According to DFT (LDA), Al₂MgSe₄ (I-42m) has a calculated widest gap near the Fermi level of 1.925 eV and a calculated gap between filled and empty levels of 1.925 eV.
At the DFT-HSE06 level, Zr substituting for Ta in Zn3Ta2O8 (C2/c) (1 in 4) shows a calculated widest gap near the Fermi level of 4.902 eV, a calculated gap between filled and empty levels of 0.262 eV, a net spin moment of the cell of 1 μB and a largest spin moment on one atom of 0.486 μB. Experimentally, undoped Zn3Ta2O8 (C2/c) has a band gap of 4.5 eV (powder, UV-Vis diffuse reflectance).
According to DD-PBE0, In_Ag in silver(III) oxide (Ag₂O₃) (Fdd2) (x_In = 12.5%) has a calculated widest gap near the Fermi level of 1.041 eV and a calculated gap between filled and empty levels of 1.041 eV.
According to DFT-PBEsol, La_Ba in BaHSI (P6₃mc) (substitution level 1/8) has a calculated widest gap near the Fermi level of 3.398 eV and a calculated gap between filled and empty levels of 0.000 eV.
At the DFT (LDA) level, ZnCdMgS₃ (C2) shows a calculated widest gap near the Fermi level of 1.911 eV and a calculated gap between filled and empty levels of 1.911 eV.
At the DFT-PBEsol level, thorium nitride chloride (ThNCl) (P4/nmm) shows a calculated widest gap near the Fermi level of 2.251 eV and a calculated gap between filled and empty levels of 2.251 eV. When it is measured, the band gap is 3.79 eV (UV-vis diffuse reflectance).
According to HISS, Cd₅PbS₃Te₃ (Cm) has a calculated widest gap near the Fermi level of 2.064 eV and a calculated gap between filled and empty levels of 2.064 eV.
At the DFT-HSE06 level, S substituting for O (next to 1 Ta) in Ba3CaTa2O9 (P-3m1) (3.7% S) shows a calculated widest gap near the Fermi level of 4.274 eV and a calculated gap between filled and empty levels of 4.274 eV.